Experiment gives PbB4O7 (Pmn21) a volume of 8.58 Å³/atom (293 K, diffraction). PbB4O7 in Pmn21, #31 was studied in optB88-vdW, where its average volume per atom equals 9 Å^3/atom.

In the lab, Na3PS4 (P-421c) shows a = 6.952, c = 7.076 Å (tetragonal). tetragonal Na3PS4 in P-421c was studied in vdW-DF-cx, where its unit-cell parameter a equals 6.926 Å and its c equals 7.062 Å.

CuRb2Cl4 in Cmce, #64 was studied in revPBE+D3 (remark: in its own antiferromagnetic order), where its net magnetization equals 0.0 Bohr magnetons per atom.

Measurements on TiFeO3 (R-3) find a volume of 10.53 Å³/atom (diffraction). ilmenite (TiFeO3) was studied in r2SCAN+D3, where its average volume per atom equals 10 Å^3/atom.

In the lab, TlCl (Pm-3m) shows a zone-centre LO phonon of 158 cm⁻¹ (infrared reflectivity oscillator fit). Within r2SCANh, TlCl in Pm-3m is found to have a maximum phonon frequency at Γ with the non-analytical term correction of 163 cm-1 and an ωLO(q → 0) of 163 cm-1.

Within GGA-PBEsol, xenotime HoPO4 is found to have a C33 of 380 GPa, a C44 of 76.8 GPa and a C66 of 19.4 GPa.

Within vdW-DF2, Cr3C2 in Pnma, #62 is found to have a net magnetization of 0.0 Bohr magnetons per atom.

delta-MoN in P63mc, #186 was studied in HSEsol, where its net magnetization equals 0.0 Bohr magnetons per atom.